Computed values

PBEsol gives Ti2NbVO8 (Immm) ((010)-plane biaxial strain: -0.8%) a net magnetic moment of 0.17 μB per atom. PBE gives Mo3Fe2CoC (Fd-3m) a net magnetic moment of 0.00 μB per atom. r²SCAN gives TaReSe4 (P-6m2) a net magnetic moment of 0.09 μB per atom. PBE predicts that calcite-type VBO3 (R-3c) ((0001)-plane biaxial strain: +2.4%) has a net magnetic moment of 0.40 μB per atom. Measurements on unstrained VBO3 (R-3c) find a net moment of 0.362 μB/atom (from static magnetisation). r²SCAN gives Sr3MnO5 (I4/mcm) a net magnetic moment of 0.00 μB per atom. HSE06 predicts that Mn3SSe2 (C2/m) has a net magnetic moment of 0.00 μB per atom. PBE gives NiCu (P-3m1) (fixed NiPt cell) a net magnetic moment of 0.27 μB per atom. HSE06 gives LaEuO3 (P3m1) a net magnetic moment of 1.20 μB per atom. PBE predicts that Ni (Fm-3m) has a net magnetic moment of 0.63 μB per atom. In experiments on it, the saturation moment per atom is 0.616 μB (extrapolated to 0 K). SCAN gives FeNiB (Fmmm) (under uniaxial strain of +3% in the [001] direction) a net magnetic moment of 0.82 μB per atom. PBE+U gives Pd2VO4 (P42/mbc) a net magnetic moment of 0.00 μB per atom. PBEsol predicts that Fe3PtNi (P4mm) (under uniaxial strain of +2.4% in the [001] direction) (remark: doubtful) has a net magnetic moment of 1.80 μB per atom. vdW-DF-cx gives Mn2FeNi3 (Pmmm) (ε = -3% along [100], all other strain components zero) a net magnetic moment of 0.94 μB per atom. PBE predicts that Ru2Co4NiPt (P2/m) ((010)-plane biaxial strain: +3%) has a net magnetic moment of 1.08 μB per atom. WC predicts that tulameenite (FePt2Cu) (remark: not the ground state) has a net magnetic moment of 0.98 μB per atom. PBEsol gives Li2MnF6 (P42/mnm) ((001)-plane biaxial strain: -0.8%) a net magnetic moment of 0.33 μB per atom.